Calculated properties

SG4 predicts that Pb4Sn3S6Se (Cm) (uniaxial strain ε = +2% along [010]) has an average volume per atom of 25.1 A^3/atom.

Measurements on unstrained Li2MoF6 (P42/mnm) find a volume of 11.21 Å³/atom (diffraction). OFR2 predicts that lithium hexafluoromolybdate(IV) (P312) (biaxially strained by -1% in the (0001) plane) has an average volume per atom of 10.9 A^3/atom.

In the lab, unstrained Ga2Se3 (Cc) shows a volume of 24.56 Å³/atom (diffraction). GGA-PBEsol gives β-Ga2Se3 (Cc) (-0.5% uniaxial strain along [010]) an average volume per atom of 24.4 A^3/atom.

TPSSh gives Sr3Mg2Ag2As4 (P-3m1) an average volume per atom of 25.1 A^3/atom.

Experiment gives Ca2In (Pnma) a volume of 32.53 Å³/atom (diffraction). GGA-PBEsol predicts that Ca2In (Pnma) has an average volume per atom of 30.8 A^3/atom.

r²SCAN gives Ti3Ir2NiIn2Si (Amm2) (55% unlike-species pairs, Pm ordering) an average volume per atom of 15.6 A^3/atom.

r²SCAN gives HfRh3B (Pm-3m) an average volume per atom of 13.7 A^3/atom.

GGA-PBEsol gives Ba2Al2O5 (P4/mmm) an average volume per atom of 13.1 A^3/atom.

r²SCAN predicts that HfTi2N3 (C2/m) (biaxially strained by -1% in the (010) plane) has an average volume per atom of 10.1 A^3/atom.

r²SCAN predicts that VMnFeZn (F-43m) (remark: doubtful) has an average volume per atom of 13.4 A^3/atom.

EAM (force field) gives AuPd4 (Immm) an average volume per atom of 15.2 A^3/atom.

GGA-PBEsol predicts that Ca3Ag4In2 (C2/m) has an average volume per atom of 23.7 A^3/atom.